2H-lead(II) iodide | LDA | volume: 39.1 A^3/atom [measured: volume = 41.79 Å³/atom (diffraction)]
niobium phosphide (I4_1md), -1.6% isotropic strain within the (100) plane | LDA | E_strain: 8.232 meV/atom | half-trace of the in-plane stress tensor (compression negative): -5.450 GPa
hexagonal GST124 (R-3m) | optB88-vdW (remark: doubtful: it includes the strain energy of another functional's geometry) | formation energy per atom: 0.00 eV atom⁻¹ [measured: formation enthalpy = -79.14 kJ/mol (layered tetradymite-like, 298 K, silver-saturated, extrapolated from 455-505 K, EMF of galvanic cells)]
SnSi3 (R3m), +3% isotropic strain within the (0001) plane | PBEsol (remark: doubtful: the gap is so narrow that the bands may be crossed or inverted) | calculated direct gap E_g,dir: 0.128 eV
Bi8AuPd (C222), -2% isotropic strain within the (100) plane | PET-OMat-S (machine-learned potential) | E_strain: 5.293 meV/atom | half-trace of the in-plane stress tensor (compression negative): -1.499 GPa
MoS2, sheet | PBE | conduction band minimum below the vacuum level: 4.29 eV
B2 AlSc | optB88-vdW | volume: 19.2 A^3/atom
Ni2BaGeAs (C2/m), uniaxial [010] strain of -1% | PBE | calculated E_g: 0.00 eV
HfFe3Cs2F12 (C2/m) | PBE+U | highest spin moment of any atom: 3.780 μB
SnSiO4 (Cmmm), -3% isotropic strain within the (100) plane | PBEsol | longest O bond length in the first coordination shell: 2.219 Å | (100) out-of-plane strain: 1.482 %
RuZrPbSrO6 (Pmmm) | SevenNet-0 (machine-learned potential) | lowest optical-branch frequency at the BZ center (negative for an imaginary mode): -198.6 cm⁻¹
AlBN2 (P3m1) | GW (G₀W₀@PBEsol) | calculated direct gap E_g,dir: 3.874 eV
Nb3Ta2TiN6 (P3m1), +0.8% isotropic strain within the (0001) plane | rev-vdW-DF2 | N(E) within ~0.4 eV of E_F: 0.311 states/eV per atom
Ti2CSi (Pmmn) | PBE | ρ_calc: 4.237 g/cm³ | average nearest-neighbor distance: 2.189 Å | a-axis lattice constant: 2.996 Å | length of lattice vector b: 4.823 Å | cell length c: 7.370 Å | avg. NN distance at the Ti site (2 neighbors): 2.083 Å
Mo2SeS3, 2D form, +1.2% uniaxial strain along the shortest lattice vector | GFN1-xTB (tight binding) | effective mass of electrons: 0.54 mₑ
Co6WTa (P-6m2), (0001) in-plane biaxial strain of +1.5%, no out-of-plane cell relaxation | MACE-MPA-0 (machine-learned potential) | E_strain: 9.383 meV/atom | half-trace of the in-plane stress tensor (compression negative): 8.153 GPa